Computed values

compound, symmetry, case, theory, remark, result, expt.
Ag5InF8, I-4, -, vdW-DF2, -, formation energy -1.73 eV/atom, -
Ba2RuAgC, P4/mmm, -, SOGGA, -, formation energy 0.22 eV/atom, -
W3Se4Te2, No. 164, -, HSE06, -, density of states within about 0.2 eV of the Fermi level 0.218 states/eV per atom, -
SrMgC2O6, R-3, -, PBEsol, -, lowest optical phonon at the zone centre (negative if imaginary) 91.80 cm⁻¹; mean electronic relative permittivity 2.763; long-wavelength refractive index (mean over directions) 1.662; birefringence (extraordinary less ordinary index) -0.183, -
LaPd2Ga, No. 166, -, PBEsol, -, lowest optical phonon at the zone centre (negative if imaginary) 89.21 cm⁻¹, -
CdHg2Zn2Se5, R3m, +3.6% biaxial strain in the (0001) plane, PET-OMAD-S (machine-learned potential), -, volume 27.2 Å³/atom, -
SrSeF6, No. 12, -, HSE06, -, computed smallest direct gap 5.985 eV, -
NbCd3, No. 221, on the lattice of NbIr3, HISS, -, computed band gap 0.00 eV, -
BaLaRu2Ge2, No. 99, -, PET-OMAD-S (machine-learned potential), -, elastic constant C44 11.52 GPa; Poisson's ratio (Hill average) 0.310; longitudinal speed of sound in a polycrystal 3.797 km/s; transverse speed of sound in a polycrystal 1.994 km/s; elastic Debye temperature 233.1 K, -
antiperovskite La3CSn, -, -, HISS+SOC, -, computed band gap 0.00 eV, -
WN, Cm, -, r2SCAN, -, "density of states within about 0.2 eV of the Fermi level 0.113 states/eV per atom; Drude plasma energy (mean over directions) 2.346 eV; resistivity times mean free path, ρλ (mean over directions) 43.35 10⁻¹⁶ Ω m²", -
NiWO4, P2/c, +0.75% biaxial strain in the (010) plane, B1WC, not the ground state, largest spin moment on one atom 1.691 μB, "NiWO4 (P2/c): ordered moment 2.25 μB (for Ni, by neutron diffraction, on a single crystal)"
Nb2Mo2CN3, No. 6, -, SevenNet-l3i5 (machine-learned potential), -, shear modulus (Hill average) 122.0 GPa; Young's modulus (Hill average) 324.1 GPa; Poisson's ratio (Hill average) 0.328; longitudinal speed of sound in a polycrystal 7.608 km/s; transverse speed of sound in a polycrystal 3.851 km/s; elastic Debye temperature 579.8 K, -
CaMgAu2In2, P-3m1, -, HSE06, -, lowest optical phonon at the zone centre (negative if imaginary) 42.71 cm⁻¹, -
KP3, No. 140, -, r2SCAN, -, volume 31.0 Å³/atom, -
Cs6Au2IBr3, No. 5, -, PET-MAD-S 1.6+D3(BJ) (machine-learned potential), -, volume 48.2 Å³/atom, -
LiTlC, No. 216, -, revM06, -, computed smallest direct gap 0.670 eV, -
In2Ga5AlAs8, No. 156, -, r2SCAN, -, hole mass (harmonic mean over directions) 0.158 m_e, -
Tl3VO4, No. 44, "+1.5% uniaxial strain along [100], other dimensions held", MN12-SX, -, computed smallest direct gap 3.800 eV, -
K2Na2MgZn3P4, Fmm2, +3% uniaxial strain along [100], r2SCAN+D3(BJ)-ATM, -, volume 21.3 Å³/atom, -
Si2ZrTiO8, No. 35, -, HSE06, -, computed band gap 3.61 eV, -
Mg2AuAg, Fm-3m, -, r2SCAN, -, electron-phonon coupling constant λ 0.275; electrons' mean free path at 300 K 22.10 nm, -
CoNiCu, No. 107, -, HISS, -, magnetic moment 0.95 μB/atom, -
Cd3ZnSTe3, No. 160, -, LDA, -, volume 29.6 Å³/atom, -